1. SnReS3Se [P3m1, No. 156], uniaxial strain ∥ [0001]: +2.4%: PBE+D3(BJ) volume 20.6 Å³/atom
2. SiF4, 2D sheet: r2SCAN+SOC lowest optical phonon at the zone centre (negative if imaginary) 184.6 cm⁻¹
3. rutile SnO2 [P42/mnm, No. 136], [100], [001] shear strain component = +0.75%: GW (G0W0@PBE) computed band gap 1.73 eV; vs experiment: unstrained SnO2 (P42/mnm): band gap = 3.6 eV (bulk)
4. ordered SnS0.5Se0.5 [R-3m, No. 166], under an applied pressure of 2 GPa: HSE06@PBE (remark: doubtful: the gap is so narrow that the bands may be crossed or inverted) computed band gap 0.14 eV
5. KTlSnF6 [P3m1, No. 156]: PBE bulk modulus 22 GPa
6. MoP [P-6m2, No. 187], uniaxial strain ∥ [0001]: -1.6%: LDA density of states within about 0.2 eV of the Fermi level 0.397 states/eV per atom, mean Fermi velocity 6.163 10⁵ m/s, energy relative to the unstrained cell 4.908 meV/atom, uniaxial stress, positive in tension -6.897 GPa
7. Sr2TiPbO6 [P4/mmm, No. 123]: SevenNet-l3i5 (machine-learned potential) formation energy -2.35 eV/atom
8. InBN2 [R3m, No. 160], under an applied pressure of 1 GPa: PBEsol lattice constant a 3.042 Å, lattice constant c 15.52 Å, density 6.152 g/cm³, mean distance to the nearest neighbour 1.700 Å, mean distance from the B site to its 4 nearest neighbours 1.737 Å
9. ordered Hf0.5Zr0.5N [Amm2, No. 38]: MACE-MPA-0 (machine-learned potential) volume 12.0 Å³/atom
10. beta-Si3N4 [P63/m, No. 176], uniaxial strain ∥ [1-100]: +2%: HSE06@PBE computed band gap 5.80 eV; vs experiment: unstrained Si3N4 (amorphous): band gap = 5.0 eV (298 K)
11. InGa2P3 [P3m1, No. 156], -3.6% (11-20) biaxial strain: HSE06@PBE computed smallest direct gap 1.550 eV
12. ReRu3 [P63/mmc], +2.25% biaxial strain in the (10-10) plane, other dimensions held: revPBE computed band gap 0.00 eV
13. Mg2ZnO3 [P-3m1, No. 164], uniaxial strain ∥ [0001]: -3%: PBEsol computed band gap 3.21 eV
14. AlB7N8 [Pmm2, No. 25]: GFN1-xTB (tight binding) (remark: doubtful: it relaxed to a cell whose proportions differ from the given one's by over 8%) volume 10.6 Å³/atom
15. Ti3CoSi8 [Pm-3m]: PET-OMat-S (machine-learned potential) formation energy -0.14 eV/atom
16. galena (PbS) [Fm-3m, No. 225]: PET-MAD-S 1.6 (machine-learned potential) volume 26.8 Å³/atom; vs experiment: volume = 25.86 Å³/atom (120 K, diffraction)
17. SrCoSO2 [P4/mmm, No. 123]: PET-OMat-S (machine-learned potential) elastic constant C44 7.17 GPa, Poisson's ratio (Hill average) 0.386
18. ordered KTa0.5Nb0.5O3 [P4/mmm, No. 123], uniaxial strain ∥ [001]: -1.2%: PBEsol computed smallest direct gap 1.897 eV
19. ordered Na0.5Li0.5Ta0.5Nb0.5O3 [C2, No. 5], under uniaxial strain of -1.5% in the [001] direction, other dimensions fixed: r2SCAN+rVV10 computed smallest direct gap 4.310 eV
20. Ta2O4S [C2/m]: r2SCANh computed smallest direct gap 0.671 eV
21. BeGeS3 [R3m], -1.6% biaxial strain in the (0001) plane: PET-MAD-S 1.6+D3(BJ) (machine-learned potential) energy relative to the unstrained cell 7.864 meV/atom, mean in-plane stress, positive in tension -4.260 GPa
22. TaNbMo3 [R3m, No. 160], under uniaxial strain of +3.6% in the [1-100] direction, other dimensions fixed: r2SCAN density of states within about 0.2 eV of the Fermi level 0.493 states/eV per atom, energy relative to the unstrained cell 22.28 meV/atom, uniaxial stress, positive in tension 11.80 GPa
23. ordered InCl0.5I0.5 [Amm2, No. 38], +1.2% (001) biaxial strain: LDA hole mass (harmonic mean over directions) 0.259 m_e, energy relative to the unstrained cell 1.168 meV/atom, mean in-plane stress, positive in tension 0.514 GPa
24. AlB2N3 [P3m1, No. 156], under an applied pressure of 1 GPa: rev-vdW-DF2 volume 8.2 Å³/atom
25. IrPd2Au3 [C2/m, No. 12], -2.4% (100) biaxial strain: BLYP density of states within about 0.2 eV of the Fermi level 0.919 states/eV per atom, mean in-plane stress, positive in tension -3.736 GPa
26. WS2, 2D sheet: PBE (remark: without LO-TO splitting) highest zone-center phonon frequency 422 cm-1
27. Ga5InAs6 [Pmm2, No. 25]: PBEsol density 5.360 g/cm³, mean distance to the nearest neighbour 2.465 Å, lattice constant a 4.050 Å, lattice constant b 12.18 Å, lattice constant c 5.736 Å, mean distance from the In site to its 4 nearest neighbours 2.603 Å
28. Ni3As [P63/mmc]: r2SCAN density of states within about 0.2 eV of the Fermi level 0.838 states/eV per atom
29. Si6C [R3m, No. 160], uniaxial strain ∥ [11-20]: -0.75%: GFN1-xTB (tight binding) density of states within about 0.4 eV of the Fermi level 0.084 states/eV per atom, energy relative to the unstrained cell -0.166 meV/atom, uniaxial stress, positive in tension 0.186 GPa
30. TaMoSe3Te [P3m1]: SCAN (remark: doubtful: it includes the strain energy of another functional's geometry) formation energy -0.58 eV/atom
31. ordered Hf0.5Zr0.5Mo2N3 [P312, No. 149], +1% (0001) biaxial strain: r2SCAN+SOC density of states within about 0.4 eV of the Fermi level 0.306 states/eV per atom
32. YSc3InN5 [Cm, No. 8], uniaxial strain ∥ [010]: +3.6%: LDA computed smallest direct gap 1.200 eV